DFT results

gamma-InSe (R3m) by rVV10 -> GH 14.05 GPa, aggregate Young's modulus Y (VRH) 36.15 GPa, energy difference ΔE with respect to the P63/mmc phase -2.50 meV atom⁻¹, VRH Poisson's ratio 0.287
rhombohedral elemental antimony by rev-vdW-DF2 -> cell volume per atom 31.2 Å³/atom [observed: volume = 30.14 Å³/atom (diffraction)]
orthorhombic MnAl₆, uniaxially strained by -0.75% along [001] by DFT-PBEsol -> cell volume per atom 15.0 Å³/atom
cubic Sr₆In₂O (#225) by MACE-MPA-0 (machine-learned potential) (remark: without LO-TO splitting) -> highest Γ-point phonon frequency 201 1/cm